DFT results

a Pourbaix diagram (r2SCAN, with tabulated energies of ions and oxides) predicts that Pt5Cu4Sb (P-1) has a share of its atoms other than O and H that dissolve or leave as gas at pH 1 and 0.8 V of 40 %, a volume of the solids with oxygen that it turns into at pH 1 and 0.8 V, over its own of 0.3 and a driving force to decompose in water at pH 1 and 0.8 V of 0.47 eV per atom.